HgTe₂Zn (space group Pna2₁) by r2SCAN+rVV10 → volume 31.2 Å³ per atom
C14H6S4 (space group C2/c) by r2SCAN+rVV10 → volume 12.1 Å³ per atom [expt.: volume = 12.58 Å³/atom (298 K, diffraction)]
K2CeScTe4 (space group P2/m) by r2SCAN+rVV10 → volume 34.9 Å³ per atom
C₂₈H₂₈CoN₂O₁₂ (space group P1̄) by r2SCAN+rVV10 → volume 8.5 Å³ per atom
CMn₂ (space group Pnnm) by DFT (r2SCAN) → volume 10.6 Å³ per atom
CrNb2Te4 (space group C2/m) by DFT (r2SCAN) → volume 24.5 Å³ per atom
AsGe₂Ru₃Sc₃ (space group P6̄2m) by DFT (r2SCAN) → volume 16.2 Å³ per atom
ClF₆Rb (space group R3̄) by DFT (r2SCAN) → volume 15.3 Å³ per atom
Ge₄La₁₂S₂₈Sn (space group P1) by DFT (r2SCAN) → volume 24.4 Å³ per atom
FeMnNbTi (space group P4mm) by DFT (r2SCAN) → volume 13.7 Å³ per atom
C₉H₁₄N₄O₃ (space group Pc) by r2SCAN+rVV10 → volume 8.5 Å³ per atom
Y2W2Ge2C (space group C2/m) by DFT (r2SCAN) → volume 18.1 Å³ per atom
AlCu₃Ge₄Sr₂ (space group P4̄m2) by DFT (r2SCAN) → volume 18.8 Å³ per atom
Na₂Se₃Tl₂ (space group C2/m) by r2SCAN+rVV10 → volume 30.4 Å³ per atom
C₁₀H₁₂N₄OS (space group P1̄) by r2SCAN+rVV10 → volume 9.2 Å³ per atom
P₂SrZr (space group R3̄m) by DFT (r2SCAN) → volume 23.1 Å³ per atom